Experiment gives CdSe (F-43m) a zone-centre TO phonon of 169 cm⁻¹ (zincblende, 300 K).
Task: estimate the LDA result for zinc-blende CdSe (F-43m) (remark: without LO-TO splitting).
Answer: maximum zone-center phonon frequency (no LO-TO splitting) 176 cm⁻¹

Q: What does PET-MAD-S 1.6 (machine-learned potential) give for trigonal Al3NPAs (P3m1) (remark: without LO-TO splitting)?
A: The maximum zone-center phonon frequency (no LO-TO splitting) is 691 cm⁻¹.

Q: What does MACE-MPA-0 (machine-learned potential) give for hexagonal hafnium nitride (HfN) (P63/mmc) (ε_[0001] = +1.2%, uniaxial) (remark: without LO-TO splitting)?
A: The maximum zone-center phonon frequency (no LO-TO splitting) is 558 cm⁻¹.

Experiment gives CsO2 (I4/mmm) a highest zone-centre phonon of 1134 cm⁻¹ (powder, 295 K, Raman).
Q: What does PBEsol give for tetragonal cesium superoxide (I4/mmm) (remark: without LO-TO splitting)?
A: The maximum zone-center phonon frequency (no LO-TO splitting) is 1191 cm⁻¹.

Q: What does MACE-MPA-0 (machine-learned potential) give for Co6Zn2BN (P4/mmm) (remark: without LO-TO splitting)?
A: The maximum zone-center phonon frequency (no LO-TO splitting) is 658 cm⁻¹.

Q: What does PBEsol give for cubic LiCaIn2 (F-43m) (remark: without LO-TO splitting)?
A: The maximum zone-center phonon frequency (no LO-TO splitting) is 266 cm⁻¹.

Task: estimate the PBEsol result for tetragonal InGa2AlAs4 (P-4m2) (ε_[100] = -2.4%, uniaxial) (remark: without LO-TO splitting).
Answer: maximum zone-center phonon frequency (no LO-TO splitting) 372 cm⁻¹

Q: What does PET-OMAD-S (machine-learned potential) give for tetragonal TiTaAl2 (P4/mmm) (remark: without LO-TO splitting)?
A: The maximum zone-center phonon frequency (no LO-TO splitting) is 317 cm⁻¹.

Task: estimate the vdW-DF-C09 result for monoclinic PdNiTe4 (P2/m) (remark: without LO-TO splitting).
Answer: maximum zone-center phonon frequency (no LO-TO splitting) 232 cm⁻¹

Task: estimate the PBE result for trigonal PtNiSn2 (P-3m1) (remark: without LO-TO splitting).
Answer: maximum zone-center phonon frequency (no LO-TO splitting) 226 cm⁻¹

Task: estimate the PET-MAD-S 1.6 (machine-learned potential) result for cubic BaSnN3 (Pm-3m) (under 3 GPa) (remark: without LO-TO splitting).
Answer: maximum zone-center phonon frequency (no LO-TO splitting) 685 cm⁻¹

Q: What does PBE+D3(BJ) give for chloromagnesite (magnesium chloride) (+1.2% biaxial strain parallel to (0001)) (remark: without LO-TO splitting)?
A: The maximum zone-center phonon frequency (no LO-TO splitting) is 337 cm⁻¹.